Within DFT-PBE, cubic magnesium germanide is found to have a volume per atom of 22.0 Å3/atom. Within MACE-MPA-0+D3(BJ) (machine-learned potential), wurtzite BP (space group P63mc) (+0.8% biaxial strain in the (11-20) plane) is found to have a volume per atom of 11.6 Å3/atom. In experiments on unstrained BP (F-43m), the volume is 11.77 Å³/atom (diffraction).